YLaCo2Si2 (space group P4mm), under 6 GPa pressure by DFT-r2SCAN -> density of states within about 0.2 eV of the Fermi energy 0.690 states/eV per atom
MoReS2Se2 (space group P3m1) by DFT (LDA) -> density of states within about 0.2 eV of the Fermi energy 0.478 states/eV per atom
Pb2TiMoO6 (space group Fm-3m) by DFT (LDA) -> density of states within about 0.2 eV of the Fermi energy 0.405 states/eV per atom
TaNbC (space group P3m1), (10-10) biaxial strain, ε∥ = +4.5%, ε⊥ = 0 by RPBE (remark: doubtful: the k-mesh, or the interpolation on it, may be too coarse) -> density of states within about 0.2 eV of the Fermi energy 0.271 states/eV per atom
TeMoO6 (space group P4/mmm) by DFT-PBEsol (remark: doubtful) -> density of states within about 0.2 eV of the Fermi energy 0.119 states/eV per atom
zinc-blende TaC by DFT-PBE -> density of states within about 0.2 eV of the Fermi energy 0.348 states/eV per atom, avg. Fermi velocity vF 7.116 10⁵ m/s, G_VRH 84.91 GPa, Young's modulus (Voigt–Reuss–Hill average) 226.7 GPa, elastic modulus C11 331.7 GPa, elastic modulus C12 176.8 GPa; vs lab value: TaC (B1, Fm-3m): shear modulus 220 GPa (300 K); TaC (Fm-3m): Young's modulus 550 GPa
B2 HfPt (space group Pm-3m) by DFT-PBE -> density of states within about 0.2 eV of the Fermi energy 0.802 states/eV per atom, avg. Fermi velocity vF 6.260 10⁵ m/s
Co2Ni2Cu (space group R3m) by DFT (LDA) -> density of states within about 0.2 eV of the Fermi energy 1.034 states/eV per atom, degree of spin polarisation around EF -67.80 %, max. atomic spin moment ms 1.620 μ_B
MoRu (space group P-6m2) by DFT-PBE -> density of states within about 0.2 eV of the Fermi energy 0.915 states/eV per atom, avg. Fermi velocity vF 5.012 10⁵ m/s
Ru5Ni (space group P-6m2), on the lattice of Ru5Rh by DFT-PBEsol -> density of states within about 0.2 eV of the Fermi energy 1.016 states/eV per atom
Li2Au (space group I4/mcm) by DFT-PBEsol -> density of states within about 0.2 eV of the Fermi energy 0.297 states/eV per atom
MnP-type CrP, (100) in-plane biaxial strain of -3% by RPBE -> density of states within about 0.2 eV of the Fermi energy 0.815 states/eV per atom, energy relative to the unstrained structure 25.33 meV atom⁻¹, average of the two in-plane principal stresses (tension taken as positive) -11.46 GPa
B1 ZrC, uniaxial strain ε = +3% along [001] by DFT-PBEsol -> density of states within about 0.2 eV of the Fermi energy 0.157 states/eV per atom, avg. Fermi velocity vF 5.474 10⁵ m/s
WRuO4 (space group Cmmm), (010) in-plane biaxial strain of +2% by DFT-r2SCAN -> density of states within about 0.2 eV of the Fermi energy 0.442 states/eV per atom, energy relative to the unstrained structure 17.01 meV atom⁻¹, average of the two in-plane principal stresses (tension taken as positive) 12.42 GPa
Pb2TiMnO6 (space group P4/mmm) by PBE+U -> density of states within about 0.2 eV of the Fermi energy 0.225 states/eV per atom, degree of spin polarisation around EF 55.20 %, max. atomic spin moment ms 3.340 μ_B
HfMoN2 (space group P-3m1), (0001) in-plane biaxial strain of -1.5% by DFT-PBEsol -> density of states within about 0.2 eV of the Fermi energy 0.249 states/eV per atom, avg. Fermi velocity vF 3.962 10⁵ m/s
TaNb4N5 (space group R-3m), under 12 GPa pressure by TPSS (remark: doubtful) -> density of states within about 0.2 eV of the Fermi energy 0.399 states/eV per atom
L12 Pd3Fe by DFT-PBE -> density of states within about 0.2 eV of the Fermi energy 0.915 states/eV per atom, avg. Fermi velocity vF 2.941 10⁵ m/s, degree of spin polarisation around EF -50.33 %, G_VRH 66.58 GPa, Young's modulus (Voigt–Reuss–Hill average) 176.5 GPa, elastic modulus C11 224.0 GPa; vs lab value: C11 206 GPa (L12 ordered (Cu3Au type), 80 K)
PtNiGe (space group Pm), +2% uniaxial strain along [001] by WC -> density of states within about 0.2 eV of the Fermi energy 0.274 states/eV per atom
PtCdSeTe (space group P4/mmm) by DFT (LDA) -> density of states within about 0.2 eV of the Fermi energy 0.415 states/eV per atom
MoZn3 (space group Pm-3m) by DFT-PBE -> density of states within about 0.2 eV of the Fermi energy 0.258 states/eV per atom, G_VRH 75.89 GPa, Young's modulus (Voigt–Reuss–Hill average) 192.3 GPa, elastic modulus C11 210.9 GPa, elastic modulus C12 101.2 GPa, elastic modulus C44 94.36 GPa
MoSi3C4 (space group P3m1) by DFT-PBEsol -> density of states within about 0.2 eV of the Fermi energy 0.263 states/eV per atom
InBiGe2P4 (space group I-4), on the lattice of NaBiGe2P4 by DFT-PBE -> density of states within about 0.2 eV of the Fermi energy 0.405 states/eV per atom
HoRu2Sn2 (space group I4/mmm) by DFT-r2SCAN -> density of states within about 0.2 eV of the Fermi energy 1.359 states/eV per atom, degree of spin polarisation around EF -60.05 %, max. atomic spin moment ms 3.570 μ_B